{"compound": "rhombohedral Tl₃SbTe₃", "space_group": "R3m", "method": "PBEsol", "remark": "doubtful", "mean atomic volume [Å3/atom]": 33.0}
{"compound": "NiW2", "space_group": "Fm-3m", "method": "PBE", "mean atomic volume [Å3/atom]": 16.1}
{"compound": "hexagonal AlVN₂H", "space_group": "P6̄m2", "method": "PBEsol", "net magnetization [μB per atom]": 0.14}
{"compound": "cubic gallium(III) antimonide", "space_group": "Pa3̄", "method": "PBE", "theoretical band gap [eV]": 0.00, "experiment": "GaSb (sphalerite, F-43m): band gap 0.72 eV"}
{"compound": "rhombohedral Ag₃Cu₃Sn₂", "space_group": "R3̄m", "method": "MACE-MPA-0 (machine-learned potential)", "elastic tensor component C11 [GPa]": 113.9, "elastic tensor component C12 [GPa]": 85.64, "elastic tensor component C13 [GPa]": 53.80, "elastic tensor component C33 [GPa]": 124.7, "elastic tensor component C44 [GPa]": 7.18}
{"compound": "AgTlSe2", "space_group": "P3m1", "method": "vdW-DF-cx", "remark": "doubtful: it includes the strain energy of another functional's geometry", "formation enthalpy [eV atom⁻¹]": -0.04}
{"compound": "orthorhombic ordered Ge₀.₃₇₅Si₀.₆₂₅", "space_group": "Cmm2", "system": "+1.6% [010] uniaxial strain, lateral dimensions fixed", "method": "r2SCAN", "lowest ω_opt(Γ) (< 0 if imaginary) [cm^-1]": 100.6}
{"compound": "monoclinic GaInY₂N₄", "space_group": "P2/m", "method": "MACE-MPA-0 (machine-learned potential)", "remark": "without LO-TO splitting", "maximum zone-center phonon frequency (no LO-TO splitting) [cm^-1]": 543}
{"compound": "tetragonal Mn₂Pd₃Ag₃", "space_group": "I4mm", "system": "under uniaxial strain of -0.75% in the [001] direction", "method": "SevenNet-l3i5 (machine-learned potential)", "strain-induced change in total energy [meV atom⁻¹]": 0.190, "uniaxial stress (tension positive) [GPa]": -0.482}
{"compound": "trigonal HgZrNSb", "space_group": "P3m1", "method": "PET-MAD-S 1.6 (machine-learned potential)", "remark": "doubtful: it relaxed to a cell whose proportions differ from the given one's by over 8%", "mean atomic volume [Å3/atom]": 24.9}
{"compound": "trigonal SnGe₄Si", "space_group": "P3m1", "system": "biaxially strained by -2.25% in the (112̄0) plane", "method": "PBE", "lowest ω_opt(Γ) (< 0 if imaginary) [cm^-1]": 42.25}
{"compound": "MoRu", "space_group": "P-6m2", "system": "at 5 GPa", "method": "rSCAN", "density of states within about 0.2 eV of the Fermi energy [states/eV per atom]": 0.826, "average band velocity magnitude at EF [10⁵ m/s]": 5.387}
{"compound": "tetragonal BaSrZr₂O₆", "space_group": "P4/mmm", "method": "PBE", "mean atomic volume [Å3/atom]": 15.0}
{"compound": "monoclinic metallic silver", "space_group": "C2/m", "system": "biaxially strained by +2.4% in the (001) plane", "method": "LDA", "mean atomic volume [Å3/atom]": 16.5, "experiment": "unstrained Ag (Fm-3m): volume 16.87 Å³/atom (diffraction)"}
{"compound": "trigonal AgCuAl", "space_group": "P3m1", "method": "optB88-vdW", "density of states within about 0.2 eV of the Fermi energy [states/eV per atom]": 0.299, "average band velocity magnitude at EF [10⁵ m/s]": 9.699}
{"compound": "B4 magnesium monoxide", "system": "[11̄00], [112̄0] shear strain component = +3.38%", "method": "PET-OMAD-S (machine-learned potential)", "remark": "without LO-TO splitting", "maximum zone-center phonon frequency (no LO-TO splitting) [cm^-1]": 525, "experiment": "unstrained MgO (rocksalt, Fm-3m): highest zone-centre phonon 396 cm⁻¹ (single crystal, 300 K, infrared spectroscopic ellipsometry)"}
{"compound": "matlockite (PbFCl)", "space_group": "P4/nmm", "system": "biaxially strained by -1% in the (100) plane", "method": "LDA", "mean atomic volume [Å3/atom]": 18.7, "experiment": "unstrained PbFCl (P4/nmm): volume 20.32 Å³/atom (diffraction)"}
{"compound": "monoclinic TaMo₂ReS₈", "space_group": "P2/m", "method": "LDA", "density of states within about 0.4 eV of the Fermi energy [states/eV per atom]": 0.587}
{"compound": "SiGe", "space_group": "P21/m", "system": "+2% biaxial strain in the (001) plane", "method": "Tersoff (force field)", "mean atomic volume [Å3/atom]": 21.9}
{"compound": "Hf3ZrO8", "space_group": "P-42m", "system": "-2.25% biaxial strain in the (001) plane", "method": "PBE", "mean atomic volume [Å3/atom]": 11.1}
{"compound": "TiO2", "space_group": "P6422", "system": "-3% biaxial strain in the (0001) plane", "method": "LDA", "hole effective mass mh* harmonically averaged over directions [mₑ]": 1.738, "strain-induced change in total energy [meV atom⁻¹]": 7.067, "average in-plane normal stress (+ tensile, − compressive) [GPa]": -1.970, "experiment": "unstrained TiO2 (anatase, I41/amd): hole mass 0.8 m_e"}
{"compound": "trigonal ordered TiSe₁.₅Te₀.₅", "space_group": "P3m1", "system": "biaxially strained by -1% in the (0001) plane", "method": "LDA", "density of states at the Fermi level [states/eV per atom]": 0.462, "strain-induced change in total energy [meV atom⁻¹]": 1.737, "average in-plane normal stress (+ tensile, − compressive) [GPa]": -1.168}
{"compound": "valentinite (antimony sesquioxide)", "system": "biaxially strained by -0.5% in the (010) plane", "method": "PBEsol", "longest Sb bond length in the first coordination shell [Å]": 2.066, "(010) out-of-plane strain [%]": 0.037}
{"compound": "rhombohedral MgScAlO₄", "space_group": "R3m", "system": "4 GPa", "method": "PBEsol", "mean atomic volume [Å3/atom]": 10.5}